Crystal	Space group	Case	Functional	Remark	Highest phonon wavenumber at q = 0 (without LO–TO splitting) [cm^-1]	lab value
MgO	F-43m	-	DFT (PBEsol)	without LO-TO splitting	495	MgO (rocksalt, Fm-3m): highest zone-centre phonon = 401 cm⁻¹ (powder, IR absorption)
tetragonal Sc2PbSnO6	P4/mmm	-	SevenNet-0 (machine-learned potential)	without LO-TO splitting	631	-
MgZnSe2	Cm	-	MACE-MPA-0 (machine-learned potential)	without LO-TO splitting	273	-
Sr2SnTiO6	I4/m	-1.5% biaxial strain in the (100) plane, other dimensions held	DFT (PBEsol)	without LO-TO splitting	823	-
inverse perovskite barium lithium fluoride	-	sheared by +4.5% between the [110] and [001] axes	optB88-vdW	without LO-TO splitting	375	-
rhombohedral Ag4Te3	R-3m	-	PET-OMat-S (machine-learned potential)	without LO-TO splitting	118	-
rhombohedral ordered Mg0.75Zn0.25O	R-3m	-	rigid-ion Morse (force field)	without LO-TO splitting	717	-
In3GaSe3S	P3m1	-3% biaxial strain in the (0001) plane	PBE+D3(BJ)	without LO-TO splitting	294	-
Sr2ZrTiO6	Amm2	-	SevenNet-l3i5+D3(BJ) (machine-learned potential)	without LO-TO splitting	759	-
rhombohedral potassium metaniobate	R3m	-0.8% (0001) biaxial strain	PET-OMAD-S (machine-learned potential)	without LO-TO splitting	561	unstrained KNbO3 (R3m): highest zone-centre phonon = 600 cm⁻¹ (A1(TO) frequency)
orthorhombic TiTaAl2	Pmmm	under 6 GPa	SevenNet-0 (machine-learned potential)	without LO-TO splitting	321	-
hexagonal TiNbC2	P6_3mc	-	PET-OMat-S (machine-learned potential)	without LO-TO splitting	609	-